orthorhombic NaBa₂Ni₃O₆ (Fmmm, No. 69) was studied in PBE+U, where its V/N equals 14.3 Å³/atom. In experiments on it, the volume is 13.98 Å³/atom (diffraction).

Within GGA-PBEsol, hexagonal LaKO₂ (P6₃/mmc, No. 194) is found to have a calculated density of 4.014 g/cm^3, an average nearest-neighbor distance of 2.441 Å, a unit-cell edge length a of 3.745 Å, a unit cell dimension c of 14.30 Å and a ⟨dNN⟩ (La site, 6-fold coordination) of 2.439 Å. In the lab, LaKO2 (α-NaFeO2 type, R-3m) shows a density of 4.68 g/cm³ (powder, directly measured, not X-ray density).

Within GGA-PBE, monoclinic PdPtCo₂O₄ (P2/m, No. 10) (+2.25% biaxial strain in the (010) plane, other dimensions held) is found to have a calculated bandgap energy of 0.00 eV.

Within PBE+D3+SOC, trigonal Se (-1% uniaxial strain along [11-20]) (remark: doubtful: it relaxed to a cell whose proportions differ from the given one's by over 8%) is found to have a calculated bandgap energy of 0.23 eV. In the lab, unstrained Se (grey (trigonal), P3121) shows a band gap of 1.8 eV.